{"compound": "Hf2Ti3Co8In3", "space_group": "Pm-3m", "method": "r2SCAN meta-GGA", "volume [Å³ per atom]": 14.4}
{"compound": "CaMnTiN3", "space_group": "Pmmn", "method": "r2SCAN meta-GGA", "volume [Å³ per atom]": 12.4}
{"compound": "SrZn2AsP", "space_group": "P2_1/m", "method": "r2SCAN meta-GGA", "volume [Å³ per atom]": 21.4}
{"compound": "MnCrN2", "space_group": "P4/mmm", "method": "r2SCAN meta-GGA", "volume [Å³ per atom]": 9.1}
{"compound": "TiTa2Fe4IrSn3", "space_group": "I-4m2", "method": "DFT (PBEsol)", "volume [Å³ per atom]": 15.4}
{"compound": "TbInSb2", "space_group": "P4/mmm", "method": "r²SCAN+rVV10", "volume [Å³ per atom]": 29.4}
{"compound": "Mo5N6", "space_group": "P6_322", "method": "r2SCAN meta-GGA", "volume [Å³ per atom]": 10.4}
{"compound": "Ti4Te5", "space_group": "C2/c", "method": "r²SCAN+rVV10", "volume [Å³ per atom]": 24.7}
{"compound": "Pd3Te2", "space_group": "P21/m", "method": "r2SCAN meta-GGA", "volume [Å³ per atom]": 21.5}
{"compound": "GeS2", "space_group": "Fd-3m", "method": "r2SCAN meta-GGA", "volume [Å³ per atom]": 19.6, "measured": "GeS2 (I-42d): volume = 22.88 Å³/atom (diffraction)"}
{"compound": "Mg2SnPBr3", "space_group": "P-3m1", "method": "r²SCAN+rVV10", "volume [Å³ per atom]": 25.1}
{"compound": "Nb2O3", "space_group": "Pbcn", "system": "no spin", "method": "r2SCAN meta-GGA", "volume [Å³ per atom]": 11.0}